Simulation summary

crystal & space group & case & functional & remark & result & measured \\
\hline
MgZn2Se3 & P3m1 & - & DFT (PBEsol) & - & isotropically averaged refractive index n(λ → ∞) 2.541 & - \\
sodium lithium beryllium phosphide NaLiBe$_2$P$_2$ & P$\bar{3}$m1 & - & hybrid DFT (HSE06) & - & computed bandgap energy 2.20 eV & - \\
Si$_2$CGe & P6$_3$mc & - & LAK & - & volume 15.8 A^3/atom & - \\
LiLu2NbO6 & R3 & - & hybrid DFT (HSE06) & - & computed E$_g$^dir 5.655 eV & - \\
calcium cadmium bismuth antimonide Ca$_3$Cd$_6$BiSb$_2$ & C2/m & - & DFT (PBEsol) & - & formation energy from the elements -0.41 eV per atom & - \\
chalcopyrite silver aluminum sulfide & I$\bar{4}$2d & +2.4% biaxial strain in the (110) plane, other dimensions held & DFT (r2SCAN) & - & average nearest-neighbour interatomic distance 2.361 Å; minimum first-shell distance around Ag 2.602 Å; longest center-to-vertex distance in the Ag coordination polyhedron 2.627 Å & - \\
zinc aluminum selenide & I$\bar{4}$2m & - & hybrid DFT (HSE06) & without LO-TO splitting & highest phonon wavenumber at q = 0 (without LO–TO splitting) 412 cm⁻¹ & - \\
Be$_2$SSe & P$\bar{4}$m2 & -1% biaxial strain in the (100) plane & vdW-DF3-opt2 & - & strain energy 2.227 meV per atom; mean in-plane stress (negative in compression) -2.033 GPa & - \\
Mo & Im-3m & - & r2SCAN+D3(BJ) & - & volume 15.4 A^3/atom & volume = 15.59 Å³/atom (diffraction) \\
lithium silver iodide LiAg$_3$I$_4$ & I$\bar{4}$2m & +1% biaxial strain in the (001) plane & DFT (r2SCAN) & - & ε$_s$ 6.1 & - \\
GdYBi & I4/mmm & - & HISS & - & magnetic moment per atom 2.91 μ_B/atom & - \\
Cs2 Ge2 S4 Se1 Te1 & P1 & - & DFT (r2SCAN) & - & formation energy from the elements -0.74 eV per atom & - \\